Calculated properties

ZrZn₂Sb in I4̄m2 by GGA-PBEsol → cell volume per atom 18.1 Å³ per atom
Ti₃RhZn₂ in P4mm by PET-OMat-S (machine-learned potential) → cell volume per atom 15.6 Å³ per atom
Cd₂STe in P3m1 by BEEF-vdW → cell volume per atom 31.8 Å³ per atom
CeCoGe3 in I4mm, -0.5% uniaxial strain along [100] by PET-OMat-S (machine-learned potential) → cell volume per atom 18.2 Å³ per atom; vs measured: unstrained CeCoGe3 (I4mm): volume 18.34 Å³/atom (diffraction)
Re₂GaC in P6₃/mmc by MS1 → cell volume per atom 12.3 Å³ per atom
CdSnSiO₅ in C2/c, -1.6% uniaxial strain along [001] by MACE-MPA-0+D3(BJ) (machine-learned potential) → cell volume per atom 12.2 Å³ per atom
Ir₄In₄AlB in C2/m by r²SCAN → cell volume per atom 16.8 Å³ per atom
In2TeSe in Ima2 by r²SCAN → cell volume per atom 30.9 Å³ per atom
W₃TiSi₈ in P4/mmm by r²SCAN → cell volume per atom 13.5 Å³ per atom
Au2Cu2SnSb in I4mm, +1% biaxial strain in the (001) plane by HSE06 → cell volume per atom 18.7 Å³ per atom
YRu₂Sb₂ in I4/mmm by r²SCAN → cell volume per atom 21.0 Å³ per atom
elemental sulfur in Cmme by HSE06+D3 → cell volume per atom 26.0 Å³ per atom; vs measured: S (Fddd): volume 26.15 Å³/atom (293 K, diffraction)
Li2TiCl6 in R-3 by SevenNet-l3i5+D3(BJ) (machine-learned potential) → cell volume per atom 20.6 Å³ per atom
Cd4SbAs3Br4 in Cm by rVV10 → cell volume per atom 29.5 Å³ per atom
tin ditelluride in Fdd2 by GGA-PBEsol → cell volume per atom 40.3 Å³ per atom
Ba₅Ga in P4/mmm by r²SCAN → cell volume per atom 54.6 Å³ per atom
TaNb₂W₃ in P4/mmm by MACE-MPA-0 (machine-learned potential) → cell volume per atom 17.1 Å³ per atom
Cs₂KRbAu₄Se₄ in Imm2 by mBEEF → cell volume per atom 36.8 Å³ per atom
Mg₂CuAlSe₄ in I4̄2m, -3% biaxial strain in the (100) plane by r²SCAN → cell volume per atom 23.3 Å³ per atom
SrPtCuZn in R3m, +2.4% uniaxial strain along [1-100] by PET-OMat-S (machine-learned potential) → cell volume per atom 22.3 Å³ per atom
Hf₄RhIn in P4/mmm by vdW-DF2 → cell volume per atom 21.9 Å³ per atom
In₂SbTe in P4/mmm by HISS → cell volume per atom 28.4 Å³ per atom
LaScCu₂O₂Te₂ in P4mm by GGA-PBEsol → cell volume per atom 18.1 Å³ per atom
Ba₃PtO₄ in I4/mmm by r²SCAN → cell volume per atom 18.2 Å³ per atom